Simulation summary

revPBE+D3(BJ) predicts that CsRbGe2Cl6 (Pm) (-1.6% uniaxial strain along [100]) has a mean electron mass of 1.15 m_e.

PBE+D3(BJ) gives ZnGeO3 (C2/c) a mean electron mass of 0.29 m_e.

GLLB-SC gives trigonal AuCu2I3 (P3m1, No. 156) (-1.2% [11-20] uniaxial strain) a mean electron mass of 0.14 m_e.

In experiments on AlO3Sc (Pnma), the bulk modulus is 218 GPa (isothermal equation of state from diffraction to 5.2 GPa). GGA-PBEsol predicts that rhombohedral AlO3Sc (R3c, No. 161) has a bulk modulus of 190 GPa.

MACE-MPA-0 (machine-learned potential) predicts that orthorhombic ORbSeY (Pmm2, No. 25) (remark: doubtful: it relaxed to a cell whose proportions differ from the given one's by over 8%; without LO-TO splitting) has a top optical phonon of 391 cm-1.

Experiment gives unstrained O2Si (rutile (stishovite), P42/mnm) a highest zone-centre phonon of 967 cm⁻¹ (Raman scattering). GGA-PBEsol gives β-tridymite O2Si (P6_3/mmc, No. 194) (uniaxially strained by +1.6% along [0001], zero transverse strain) (remark: without LO-TO splitting) a top optical phonon of 1216 cm-1.

GGA-PBE gives L10 CuNi a volume of 11.3 Å³/atom.

GGA-PBEsol predicts that trigonal Co2Ge2MnRu (P-3m1, No. 164) has a net moment of 0.84 μB/atom.